First-principles data

According to HSE06+D3, Sb2Se2Te in R-3m (-1% [0001] uniaxial strain) has a calculated band gap of 0.75 eV. According to r²SCAN, Ti2Zr2O in P4/mmm ((110) biaxial strain, ε = +0.8%) has a calculated band gap of 0.00 eV. According to TASK, CB4Cl6O in R3m (shear strain of +1.5% between the [11-20] and [0001] directions) has a calculated band gap of 5.23 eV. According to HSE06+D3(BJ), HfVSe3Te in Pm (spins ferromagnetic) has a calculated band gap of 0.00 eV. At the GGA-PBEsol level, Ni4Cu3Ag2 in Imm2 shows a calculated band gap of 0.00 eV. According to LDA, TiTaMoCo in Imm2 has a calculated band gap of 0.00 eV. At the HSE06 level, Fe2PtB2 in P4/mbm (on the lattice of Fe2NiB2) shows a calculated band gap of 0.00 eV. According to HSE06, NbSi3C2Ge2 in P-4m2 has a calculated band gap of 0.00 eV. At the HSE06 level, SrGeH6 in Fm-3m shows a calculated band gap of 2.16 eV. At the AM05 level, Os4Rh5 in I4/mmm (at the lattice parameters of Os4Pt5) shows a calculated band gap of 0.00 eV. According to r²SCAN, HfV2SiC4 in P3m1 (at 16 GPa) has a calculated band gap of 0.00 eV. At the mBEEF level, V3Pd2Pt in P4/mmm shows a calculated band gap of 0.00 eV. According to HSE06, PbSn2S3 in P-3m1 (-2.25% [1-100] uniaxial strain) has a calculated band gap of 0.00 eV. According to PBEsol+DMFT, WCo4Al in F-43m has a calculated band gap of 0.00 eV. According to HSE06, Lu6Cu2ZnAg3 in I4mm has a calculated band gap of 0.00 eV. According to r²SCAN, Nb3Si in I-4 has a calculated band gap of 0.00 eV. Experiment gives Nb3Si (A15, Pm-3n) a band gap of 0 eV (a metal, no gap). According to GGA-PBEsol, ordered PbZr0.5Ti0.5O3 in Pmm2 has a calculated band gap of 2.26 eV. At the GW (G0W0 from LDA) level, SrAuO2 in C2/m (-0.5% [010] uniaxial strain) shows a calculated band gap of 3.06 eV. According to WC, NiPtCuAl3 in Pmm2 has a calculated band gap of 0.00 eV. According to r2SCAN+D4, CH4N2Se in P-42_1m ((001)-plane biaxial strain: +3%, cell clamped out of plane) has a calculated band gap of 3.73 eV. At the GW (G0W0 from PBEsol) level, wadsleyite (Mg2SiO4) shows a calculated band gap of 7.53 eV. In experiments on Mg2SiO4 (Pnma), the optical gap is 8.4 eV (optical absorption and reflectivity). According to B3LYP, Zn5HgSe3Te3 in P3m1 (shear strain of +4.5% between the [11-20] and [1-100] directions) has a calculated band gap of 1.33 eV. At the GGA-PBEsol level, CuNiPt2 in P-1 shows a calculated band gap of 0.00 eV. According to r²SCAN, Ta8BP3 in P422 has a calculated band gap of 0.00 eV.